Computed values

## Cu2CdSiSe4 in I-42m
DFT (r2SCAN) results
incompressibility: 67 GPa

## Co4GaGe3 in #146
DFT-PBEsol results
total magnetic moment per atom: 0.12 μB/atom

## 1T-niobium ditelluride
r2SCAN+rVV10 results
V/N: 27.2 Å³ per atom
experimental value: NbTe2 (C2/m): volume = 26.20 Å³/atom (diffraction)

## Sr8Cr7O28(SeO4) in P1
DFT (r2SCAN) results
modulus of rigidity: 29 GPa
elastic modulus: 75 GPa